Simulation summary

Calculations on Li2NbSbO6 (space group #146) (ordered, space group R3, 77% unlike pairs) with DFT (LDA) yield a V/N of 10.4 Å³ per atom.

With PET-OMat-S (machine-learned potential), we obtain for HfGe2TiO8 (space group C2/m) (-1% biaxial strain in the (010) plane) a V/N of 10.6 Å³ per atom.

With EAM (force field), we obtain for Fe3Co2Ni (space group #65) (-0.5% [010] uniaxial strain) (remark: doubtful: it relaxed to a cell whose proportions differ from the given one's by over 8%) a V/N of 11.4 Å³ per atom.

Calculations on Cd2ZnS2Se (space group #44) with DFT-PBEsol yield a V/N of 23.8 Å³ per atom.

With DFT-PBE, we obtain for Ga6PAs2Sb3 (space group #6) (+1.5% [001] uniaxial strain) a V/N of 26.4 Å³ per atom.

Calculations on ordered In0.5Ga0.5P (space group #156) with DFT-PBEsol yield a V/N of 22.7 Å³ per atom.

Experimentally, ZnAl2S4 (Fd-3m) has a volume of 17.88 Å³/atom (diffraction). With DFT-r2SCAN, we obtain for α-ZnAl2S4 a V/N of 17.9 Å³ per atom.

With MACE-MPA-0 (machine-learned potential), we obtain for Co2Si5 (space group #123) a V/N of 13.0 Å³ per atom.

As measured, unstrained HfGeO4 (I41/a) has a volume of 10.34 Å³/atom (diffraction). Calculations on HfGeO4 (space group #113) ((001) in-plane biaxial strain of +2.4%) with revTPSS yield a V/N of 11.5 Å³ per atom.

With DFT-PBEsol, we obtain for Ti2HfCN2 (space group #71) ((100) in-plane biaxial strain of -0.8%) a V/N of 10.2 Å³ per atom.

Measurements on HAlO2 (Pnma) find a volume of 7.38 Å³/atom (diffraction). With DFT-PBEsol, we obtain for diaspore (HAlO2) a V/N of 7.3 Å³ per atom.

Calculations on LiCaBr3 (space group #221) with DFT-r2SCAN yield a V/N of 35.9 Å³ per atom.

Calculations on ordered Ba0.5Sr0.5RuO3 (space group #38) ((010) in-plane biaxial strain of -0.5%) with SevenNet-l3i5 (machine-learned potential) yield a V/N of 13.0 Å³ per atom.

With DFT-PBEsol, we obtain for TaRu2Ag (space group #225) a V/N of 15.1 Å³ per atom.

Measurements on InN (P63mc) find a volume of 15.39 Å³/atom (diffraction). Calculations on rocksalt InN with r2SCAN+rVV10 yield a V/N of 12.6 Å³ per atom.

With PBE+D3(BJ), we obtain for Zn3S2Se (space group #119) a V/N of 20.6 Å³ per atom.

Calculations on K2Na2OI2 (space group #139) ((001) in-plane biaxial strain of +2.4%) with DFT-PBEsol yield a V/N of 31.2 Å³ per atom.

With DFT (LDA), we obtain for ordered In0.5Al0.5N (space group #156) ((0001) in-plane biaxial strain of +2%) a V/N of 13.0 Å³ per atom.

Calculations on ErTlSe2 (space group #166) with DFT-PBEsol yield a V/N of 27.3 Å³ per atom.

Calculations on Mg3Zn3STe5 (space group #156) with PBEsol+D3(BJ) yield a V/N of 28.4 Å³ per atom.

With DFT-PBE, we obtain for Pb2ZrSnO6 (space group #107) a V/N of 14.6 Å³ per atom.

Experiment gives unstrained Cs3AlF6 (Fm-3m) a volume of 20.26 Å³/atom (diffraction). With DFT-PBE, we obtain for cubic Cs3AlF6 (space group Fm-3m) (+2% uniaxial strain along [111]) a V/N of 21.0 Å³ per atom.

With DFT (LDA), we obtain for Mg2Pb3S4Se (space group #44) a V/N of 22.6 Å³ per atom.

Calculations on HfW2N3 (space group #10) (under an applied pressure of 5 GPa) with DFT-PBEsol yield a V/N of 10.4 Å³ per atom.